First-principles data

Crystal, Symmetry, System, Method, Remark, Volume per atom [Å^3/atom], experimental value
body-centered tetragonal In, -, -, WC, -, 25.7, volume 25.49 Å³/atom (diffraction)
GeBi3SbTe7, P3m1, -3% isotropic strain within the (0001) plane, rev-vdW-DF2, -, 31.9, -
Al6PAs2Sb3, P3m1, +0.75% isotropic strain within the (0001) plane, LDA, -, 25.4, -
Hg2STe, P6_3mc, -, PBEsol+D3(BJ), -, 29.0, -
ThRu2, Fd-3m, +2% biaxial strain in the (001) plane, PBEsol, -, 18.1, unstrained ThRu2 (Fd-3m): volume 18.67 Å³/atom (diffraction)
Nb4CN3, P-6m2, -, r2SCAN, -, 11.1, -
SiGe, Amm2, -, r2SCAN, -, 21.4, -
Rb6ClBr5, C2/m, -, r2SCAN, -, 34.4, -
TaCl2I2, Immm, -, PET-OMAD-S+D3(BJ) (machine-learned potential), -, 27.4, -
MgZnHg6SeSTe6, R3m, +1.5% isotropic strain within the (0001) plane, PET-OMat-S+D3(BJ) (machine-learned potential), -, 32.4, -
MgAl2S4, Pnma, -, PBEsol, -, 18.9, volume 19.10 Å³/atom (diffraction)
Si3Ge5, P-43m, -, GFN1-xTB (tight binding), -, 23.4, -
wurtzite AlN, -, -, MEAM (force field), -, 10.4, volume 10.43 Å³/atom (diffraction)
NbMn2 Laves phase, -, -, LDA, -, 12.5, -
rutile TiO2, P42/mnm, -1.6% uniaxial strain along [001], r2SCAN, -, 10.3, unstrained TiO2 (P42/mnm): volume 10.40 Å³/atom (diffraction)
CuMnS2, R-3m, -, SevenNet-0 (machine-learned potential), not the ground state, 15.2, -
Rb2PbCdBr6, P4/mmm, under 1.5 GPa pressure, PBE, -, 36.5, -
AuGaS3, Cc, -, PBEsol, -, 19.7, -
SnGeSi6, Cm, -0.8% isotropic strain within the (010) plane, PBE, -, 22.3, -
MgZnO2, P4mm, uniaxial strain ∥ [001]: -1.5%, PBEsol, -, 9.5, -
HfWO5, I4mm, -, MACE-MPA-0 (machine-learned potential), -, 20.0, -
LiWO3, Pm-3m, -, r2SCAN+D3(BJ), -, 11.5, -
FeNi3B2, Fmm2, +0.75% isotropic strain within the (100) plane, PBE, -, 8.9, -
Ga5P2As3, I-4m2, -0.8% isotropic strain within the (001) plane, PBE, -, 22.5, -